First-principles data

At the PBE+U level, NaScVO4 in Pmc21 shows a max. atomic spin moment m$_s$ of 1.030 μ_B.

At the HSEsol level, a 2D form of TiF$_3$ (biaxially strained in plane by +2%) shows a max. atomic spin moment m$_s$ of 0.933 μ_B.

According to DFT (r2SCAN), a 2D form of CuCl$_2$ (in-plane uniaxial ε = -3%, ⊥ shortest lattice translation) has a max. atomic spin moment m$_s$ of 0.546 μ_B.

According to DFT-PBE, ordered MnSe$_{0.25}$Te$_{0.75}$ in P4mm (biaxially strained by +1% in the (001) plane, cell otherwise fixed) has a max. atomic spin moment m$_s$ of 3.634 μ_B.

At the rev-vdW-DF2 level, a sheet of WV2MoO10 (+0.5% biaxial strain in its plane) shows a max. atomic spin moment m$_s$ of 0.902 μ_B.

According to DFT (r2SCAN), Ba$_3$MnGaO$_6$ in R-3c has a max. atomic spin moment m$_s$ of 3.940 μ_B.

At the PBE+U level, Lu$_3$Gd$_2$Tl$_3$ in P6$_3$/mcm shows a max. atomic spin moment m$_s$ of 7.020 μ_B.

At the DFT-PBE level, MgFeF$_4$ in Cmmm (uniaxial [001] strain of -2.25%, laterally clamped) shows a max. atomic spin moment m$_s$ of 3.695 μ_B.

According to PBE+U, CsK2CrO3 in Cmcm has a max. atomic spin moment m$_s$ of 2.820 μ_B.

At the DFT-PBE level, TaW2ReSe8 in Pmm2 (+1.6% uniaxial strain along [001], other dimensions held) (remark: doubtful) shows a max. atomic spin moment m$_s$ of 0.000 μ_B.

According to DFT-PBEsol, LiCoNbO$_4$ in P4$_3$22 (remark: doubtful) has a max. atomic spin moment m$_s$ of 2.440 μ_B.

At the DFT (r2SCAN) level, SrMgCoF$_6$ in P-31c shows a max. atomic spin moment m$_s$ of 2.770 μ_B.

At the HSE03 level, CuCrTe2 in P-3m1 shows a max. atomic spin moment m$_s$ of 3.525 μ_B.

According to DFT (r2SCAN), Na$_2$VMn$_2$O$_7$ in P-1 has a max. atomic spin moment m$_s$ of 2.970 μ_B.

At the revPBE level, Fe$_2$TiO$_5$ in Cmc2$_1$ (uniaxial [100] strain of +3%, laterally clamped) shows a max. atomic spin moment m$_s$ of 3.982 μ_B.

At the DFT-PBE level, FeCuB in Fdd2 shows a max. atomic spin moment m$_s$ of 0.680 μ_B.

At the DFT-PBEsol level, VWTi$_2$O$_8$ in Pmmm (remark: doubtful: differences from other cells or methods may come from unequal k-meshes, smearings or other settings) shows a max. atomic spin moment m$_s$ of 0.848 μ_B.

According to DFT (r2SCAN), NiZrTa2O8 in P2 has a max. atomic spin moment m$_s$ of 1.710 μ_B.

According to RPBE, CdMnTe$_2$ in Cm (sheared by +2.25% between the [100] and [010] axes) has a max. atomic spin moment m$_s$ of 4.059 μ_B.

At the DFT (r2SCAN) level, NiPS$_3$ in C2/m (remark: not the ground state) shows a max. atomic spin moment m$_s$ of 1.365 μ_B. Measurements on it find an ordered moment of 1.05 μB (monoclinic layered honeycomb, for Ni, quoted from earlier experiment).

According to DFT-PBE, V7Os6C8 in P6/m has a max. atomic spin moment m$_s$ of 0.000 μ_B.

At the DFT-PBEsol level, CuZn$_3$O$_4$ in Imm2 shows a max. atomic spin moment m$_s$ of 0.574 μ_B.

At the DFT-PBE level, Sr2TiMoO6 in I4/m (-1.5% uniaxial strain along [100]) (remark: doubtful) shows a max. atomic spin moment m$_s$ of 0.223 μ_B.

According to DFT-PBE, Cs$_3$NiPb$_4$ in Cmcm has a max. atomic spin moment m$_s$ of 0.000 μ_B.

According to DFT-PBE, ZnMn$_2$O$_4$ in I4$_1$/amd (uniaxial strain ∥ [001]: +2.4%) (remark: not the ground state) has a max. atomic spin moment m$_s$ of 3.827 μ_B.

According to PBE+U, Gd$_2$Ti$_2$O$_7$ in Fd-3m has a max. atomic spin moment m$_s$ of 6.840 μ_B. Experiment gives it an ordered moment of 6.7 μB (for Gd, give or take 0.1, the largest, on the ordered three quarters of sites, at 0.03 K, by neutron diffraction, on a powder).

At the DFT-PBE level, LaFeGa3 in P63/mmc shows a max. atomic spin moment m$_s$ of 1.980 μ_B.

According to DFT-PBE, Ti$_7$Co$_6$B$_8$ in P6/m has a max. atomic spin moment m$_s$ of 0.000 μ_B.

According to PBE+U, MgFe3O2F6 in P21/c has a max. atomic spin moment m$_s$ of 4.290 μ_B.

At the DFT-PBE level, LiMg$_6$CrO$_8$ in P4/mmm shows a max. atomic spin moment m$_s$ of 2.758 μ_B.

According to PBE+U, Rb2KMn2F7 in I4/mmm has a max. atomic spin moment m$_s$ of 4.660 μ_B.

At the PBE+U level, ilmenite-type MnSnO$_3$ shows a max. atomic spin moment m$_s$ of 4.605 μ_B.